| Crystal | Space group | System | Method | Ionization potential [eV] | lab value |
|---|---|---|---|---|---|
| chalcopyrite AsGa<sub>2</sub>P (110) | I-42d | slab thickness = 9.8 Å | PBE+D3 | 5.12 | - |
| ZrPtGe | F-43m | (110) surface, 8.7 Å film | r²SCAN | 4.00 | - |
| orthorhombic SnS (stannous sulfide) | Pnma | (110) facet, slab thickness = 7.5 Å | HSE06@PBE | 5.52 | SnS (Pnma): ionisation energy = 4.71 eV (single crystal, 300 K, XPS) |
| Sn2S3Se | - | neutral Se vacancy in a sheet, 36-atom cell | GGA-PBEsol | 5.81 | - |
| Ti2N2O | Cmc21 | (110) surface, 15.4 Å film | GGA-PBE | 4.62 | - |
| low quartz (silicon(IV) oxide) | - | (0001) facet, slab thickness = 9.1 Å | HSE06@PBE | 9.75 | SiO2 (amorphous): ionisation energy = 9.4 eV |
| trigonal BiO<sub>6</sub>SbSr (11-20) | P312 | slab thickness = 10.9 Å | HSE06@PBE | 8.39 | - |
| zinc blende gallium monophosphide (110) | - | slab thickness = 7.8 Å | GGA-PBE | 5.39 | ionisation energy = 6.01 eV ((110) face) |